α-NiMoO4 [C2/m], Pt atom occupying a Mo lattice site (Pt_Mo) (site 1 of 2), 1 of 4 replaced by LDA+U → calculated largest energy gap near the Fermi level 0.845 eV, calculated E_LUMO − E_HOMO 0.000 eV; vs experiment: undoped NiMoO4 (C2/m): optical gap = 2.81 eV (powder, UV-Vis diffuse reflectance)
ordered In0.2Al0.8P0.4As0.6 [Imm2] by DFT-r2SCAN → calculated largest energy gap near the Fermi level 1.579 eV, calculated E_LUMO − E_HOMO 1.579 eV
Al7P2As5 [Imm2], Sb atom occupying an As lattice site (Sb_As) (site 3 of 3), 1 of 10 replaced by CAM-B3LYP → calculated largest energy gap near the Fermi level 4.580 eV, calculated E_LUMO − E_HOMO 4.580 eV
AgAuS [P21/m], neutral S vacancy, 36-atom cell by HSE06+D3(BJ) → calculated largest energy gap near the Fermi level 1.460 eV, calculated E_LUMO − E_HOMO 1.460 eV
ordered Ga2Se1.5Te1.5 [Cm], neutral Se-on-Te antisite defect (Se_Te) (site 2 of 3), calculated in a cell of 30 atoms by DFT (LDA) → calculated largest energy gap near the Fermi level 0.456 eV, calculated E_LUMO − E_HOMO 0.456 eV
Cd2ZnSSe2 [Pm], neutral Cd vacancy defect (Vac_Cd) (site 1 of 4), calculated in a cell of 48 atoms by AM05 (remark: doubtful: the moment doesn't fit the electron count, so bands are partly filled on this k-mesh) → calculated largest energy gap near the Fermi level 0.903 eV, calculated E_LUMO − E_HOMO 0.000 eV
In2AlPAs2 [P3m1], Ge atom occupying an As lattice site (Ge_As) (site 3 of 4), 1 of 16 replaced by TPSSh (remark: doubtful) → calculated largest energy gap near the Fermi level 0.503 eV
ordered Zn0.5Hg0.5S0.5Se0.5 [Cm], Au atom occupying a Zn lattice site (Au_Zn), doped with 12.5% gold, biaxially strained by -3% in the ordered crystal's own (10-10) plane by DFT-HSE06 → calculated largest energy gap near the Fermi level 0.835 eV, calculated E_LUMO − E_HOMO 0.000 eV
low cristobalite (SiO2) by HSEsol → calculated largest energy gap near the Fermi level 7.436 eV, calculated E_LUMO − E_HOMO 7.436 eV; vs experiment: SiO2 (phase not stated): band gap = 9.0 eV (indirect)
K-Au-Bi compound K2AuBi [Cmcm], Zn atom occupying an Au lattice site (Zn_Au), 25% Zn doping by DFT-r2SCAN → calculated largest energy gap near the Fermi level 1.016 eV, calculated E_LUMO − E_HOMO 0.000 eV
HP3-SiS2, Bi atom occupying a Si lattice site (Bi_Si), 1 of 16 replaced by DD-r2SCANH → calculated largest energy gap near the Fermi level 1.837 eV, calculated E_LUMO − E_HOMO 1.407 eV, total spin magnetic moment of the cell 1 μB, largest local magnetic moment (spin contribution) 0.154 μB
K4H4Se2Mo5O23 [C2] by DD-PBE0 → calculated largest energy gap near the Fermi level 5.517 eV, calculated E_LUMO − E_HOMO 5.517 eV
thortveitite (Sc2Si2O7), vanadium atom occupying a Sc lattice site, 1 of 8 replaced by DFT-HSE06 → calculated largest energy gap near the Fermi level 3.485 eV, calculated E_LUMO − E_HOMO 3.485 eV, total spin magnetic moment of the cell 2 μB, largest local magnetic moment (spin contribution) 1.698 μB
ordered Mg0.25Cd0.75S [P-4m2] by DD-RSH-CAM → calculated largest energy gap near the Fermi level 3.038 eV, calculated E_LUMO − E_HOMO 3.038 eV
TlHfSe2Cl [P21/m], P substituting for Se (3-fold site), 1 in 16 by BLYP → calculated largest energy gap near the Fermi level 0.948 eV, calculated E_LUMO − E_HOMO 0.000 eV
mercury zinc telluride (HgZn6Te7) [P1], neutral Te vacancy defect (Vac_Te) (site 2 of 7), calculated in a cell of 28 atoms by TASK → calculated largest energy gap near the Fermi level 1.804 eV, calculated E_LUMO − E_HOMO 1.804 eV
titanium vanadium chloride (TiVCl6) [C2/m], Mn atom occupying a vanadium lattice site (Mn_V), 1 of 4 replaced by optPBE-vdW (remark: doubtful) → calculated largest energy gap near the Fermi level 0.401 eV
epsilon-InSe, Zn atom occupying an In lattice site (Zn_In) (site 2 of 2), 1 of 16 replaced by HSE06+D3(BJ) → calculated largest energy gap near the Fermi level 0.771 eV, calculated E_LUMO − E_HOMO 0.000 eV; vs experiment: undoped InSe (P-6m2): band gap = 1.31 eV (4 K, near-band-edge photoluminescence peak)
SrB2S4 [P2/m] by DD-PBE0 → calculated largest energy gap near the Fermi level 3.857 eV, calculated E_LUMO − E_HOMO 3.857 eV
lithium cadmium aluminum selenide (LiCd2AlSe4) [I-4], Ga atom occupying an Al lattice site (Ga_Al), 1 of 5 replaced by DD-r2SCANH → calculated largest energy gap near the Fermi level 3.122 eV, calculated E_LUMO − E_HOMO 3.122 eV
cesium lithium yttrium bromide (CsLi2YBr6) [P1], Cd atom occupying a Li lattice site (Cd_Li) (site 2 of 2), 1 of 6 replaced by DFT-PBEsol → calculated largest energy gap near the Fermi level 2.343 eV, calculated E_LUMO − E_HOMO 0.343 eV
potassium palladium fluoride (K2PdF6) [P-3m1], neutral Pd self-interstitial (Pd_i), calculated in a cell of 27 atoms by DFT-HSE06 (remark: doubtful) → calculated largest energy gap near the Fermi level 1.760 eV
lithium calcium hafnium fluoride (Li2CaHfF8) [I-4] by PBE0 → calculated largest energy gap near the Fermi level 10.25 eV, calculated E_LUMO − E_HOMO 10.25 eV
CdAs2 [I4122] by DD-RSH-CAM → calculated largest energy gap near the Fermi level 0.898 eV, calculated E_LUMO − E_HOMO 0.898 eV; vs experiment: band gap = 1.0 eV (approximate value, crystalline)